## Al5 As3 P3 Sb1 (Cm, no. 8)
DFT (PBE) results
formation enthalpy: -0.36 eV atom⁻¹

## In2V2O3S3 (C2)
HSE06 hybrid DFT results
maximum local spin moment: 1.463 μ_B

## MgTiO3 (magnesium titanium oxide) (P4mm, no. 99)
DFT (PBE) results
remark: doubtful
average electron effective mass: 1.06 mₑ

## Hg4 Se3 Te1 (P-43m, no. 215)
PBEsol+D3(BJ) results
calculated bandgap energy: 0.00 eV

## Co3Ni3PdZn intermetallic (P4mm, no. 99), biaxially strained by -1% in the (110) plane
DFT (PBEsol) results
cell volume per atom: 11.2 Å^3/atom

## As1 Ba1 I1 Pb1 (Pmm2, no. 25)
B3LYP results
calculated minimum direct energy gap: 1.738 eV

## B1 In1 N1 Sb1 (P3m1, no. 156)
AM05 results
cell volume per atom: 17.0 Å^3/atom

## In6Te2Se3S (Cm), -1.5% biaxial strain in the (010) plane
PBE+D3(BJ) results
strain-induced change in total energy: 2.323 meV per atom
mean in-plane stress σ∥ (positive = tensile): -0.804 GPa

## V2W3C2N3 (Pm)
AM05 results
density of states within about 0.2 eV of the Fermi energy: 0.197 states/eV per atom

## CuO (P42/mmc), +1% biaxial strain in the (001) plane
DFT (PBE) results
cell volume per atom: 11.5 Å^3/atom
observed: unstrained CuO (C2/c): volume 10.11 Å³/atom (diffraction)

## Ti4CoAlN2 (titanium cobalt aluminum nitride) (P-6m2, no. 187), under an applied pressure of 1.5 GPa
r2SCAN meta-GGA results
volume change: -0.798 %

## Li2Cr3BiO8 (lithium chromium bismuth oxide) (R-3m, no. 166)
PBE+U results
unit cell dimension a: 6.027 Å
cell parameter along the c axis: 15.47 Å

## CsLiTa2O6 (cesium lithium tantalum oxide) (Fm-3m, no. 225), under an applied pressure of 2.5 GPa
PBE0@PBE results
calculated minimum direct energy gap: 4.576 eV

## HfZr2NbO8 (hafnium zirconium niobium oxide) (Pmm2, no. 25)
AM05 results
remark: doubtful
density of states within about 0.4 eV of the Fermi energy: 0.256 states/eV per atom

## Ge2 Ni3 Ru1 Si2 (Pm, no. 6)
r2SCAN meta-GGA results
calculated bandgap energy: 0.00 eV

## Fe3Pt2Co3 intermetallic (P-4m2, no. 115)
PET-OMat-S (machine-learned potential) results
cell volume per atom: 12.6 Å^3/atom

## HfTi6N7 (I4/mmm), +1% biaxial strain in the (001) plane
DFT (PBEsol) results
cell volume per atom: 9.8 Å^3/atom

## Cl2 I1 Na3 (P-6m2, no. 187)
DFT-LDA results
calculated density: 3.057 g/cc
mean distance to the closest neighbouring atom: 2.846 Å
unit cell dimension a: 3.969 Å
cell parameter along the c axis: 10.62 Å
Na-site bond distance averaged over the first neighbor shell: 2.940 Å

## Li2MgPb intermetallic (P6_3/mmc, no. 194)
DFT (PBEsol) results
unit cell dimension a: 4.861 Å
cell parameter along the c axis: 8.628 Å
calculated density: 4.615 g/cc
mean distance to the closest neighbouring atom: 2.833 Å

## Ge1 Si1 (P3m1, no. 156), -1% uniaxial deformation along [0001]
GFN1-xTB (tight binding) results
calculated minimum direct energy gap: 0.648 eV

## W (Im-3m)
DFT (PBEsol) results
density of states within about 0.2 eV of the Fermi energy: 0.454 states/eV per atom
⟨vF⟩: 8.375 10⁵ m/s
Voigt–Reuss–Hill shear modulus: 157.0 GPa
Young's modulus (Voigt–Reuss–Hill average): 407.4 GPa
elastic stiffness constant C11: 567.9 GPa
elastic stiffness constant C12: 218.9 GPa
observed: shear modulus 150 GPa (approximate), Young's modulus 411 GPa (isotropic), C11 522.4 GPa (bcc, 298 K), C12 205 GPa (single crystal, 293 K)

## Fe1 Mn1 P2 Te6, free-standing 2D crystal
DFT (PBE) results
remark: doubtful
unit cell dimension a: 6.829 Å
mean distance to the closest neighbouring atom: 2.522 Å
thickness t measured between outermost atomic centres: 3.152 Å

## MoS2 (molybdenum sulfide), free-standing 2D crystal, uniaxially strained by -1.5% along a shortest lattice vector
r2SCAN meta-GGA results
E_vac − E_VBM: 6.13 eV

## WC-type TaN, biaxially strained by +0.5% in the (0001) plane
DFT (PBEsol) results
lowest Γ-point phonon frequency excluding acoustic modes (imaginary reported as negative): 526.6 cm^-1